We ran HSE06+D3 on body-centered cubic Ta and found that its mean atomic volume is 17.2 Å³ per atom. Measurements on it find a volume of 18.06 Å³/atom (diffraction). When tetragonal BaWO4 is calculated with r2SCAN, the bulk modulus B0 is 63 GPa. Measurements on it find a bulk modulus of 57 GPa. We ran QSGW with the vertex on wolframite-type MgWO4 (geometry optimized with r2SCAN) and found that its calculated minimum direct energy gap is 6.10 eV. Experiment gives it a band gap of 4.06 eV (wolframite, direct, optical absorption). When trigonal BiTeI (No. 156) is calculated with PBE0 (remark: the highest of several in any direction), the zone-center LO phonon frequency is 157 cm-1. When zircon-type LuVO4 (No. 141) is calculated with BLYP, the NAC-corrected ω_max at Γ is 911 cm-1. We ran vdW-DF-cx on NaBH4 (P42/nmc) (remark: in the model cell's axes, which needn't be the real crystal's) and found that its single-crystal elastic constant C11 is 41.2 GPa, its single-crystal elastic constant C12 is 8.0 GPa, its single-crystal elastic constant C13 is 9.9 GPa, its single-crystal elastic constant C33 is 44.8 GPa, its single-crystal elastic constant C44 is 9.1 GPa and its single-crystal elastic constant C66 is 9.7 GPa. We ran HSEsol on tetradymite-type Sb2Te2Se (No. 166) and found that its formation energy per atom is -0.19 eV atom⁻¹. When cubic LiI (No. 225) is calculated with PBE+D3, the unit-cell parameter a is 5.862 Å. In the lab, it shows a = 6 Å (rock salt, X-ray diffraction). When monoclinic La2O2(SO4) (No. 15) is calculated with AM05, the unit-cell parameter a is 14.352 Å, the b lattice parameter is 4.270 Å, the unit cell dimension c is 8.353 Å and the β is 107.07 degrees. Experiment gives La2O2(SO4) (C2/c) a = 14.349, b = 4.285, c = 8.386 Å (powder, neutron and X-ray diffraction, on the paper's own axes). When cubic Ru3Sn7 (No. 229) is calculated with optB88-vdW, the mean atomic volume is 21.3 Å³ per atom. When it is measured, the volume is 20.46 Å³/atom (293 K, diffraction). When orthorhombic KNb3O8 (No. 63) is calculated with r2SCAN0, the calculated Eg is 5.32 eV. As measured, it has an optical gap of 3.7 eV (at an unstated temperature, on a powder). We ran rev-vdW-DF2 on CuFeS2 (I-42d) and found that its mean atomic volume is 17.6 Å³ per atom. Measurements on CuFeS2 (I-42d) find a volume of 18.22 Å³/atom (diffraction).